Computed values

Sc2PC2 (I4/mmm); AM05; formation energy from the elements: -0.46 eV/atom
rock salt CaO, at 12 GPa; DFT-PBEsol; atomic volume: 12.4 Å³/atom; vs observed: CaO (Fm-3m) at ambient pressure: volume 13.95 Å³/atom (298 K, diffraction)
InGa2P3 (I-4m2, tetragonal); DFT-PBEsol; formation energy from the elements: -0.31 eV/atom
rock-salt RbH (Fm-3m); DFT-PBEsol; compression modulus: 13 GPa; vs observed: bulk modulus 10 GPa (powder, high-pressure X-ray diffraction)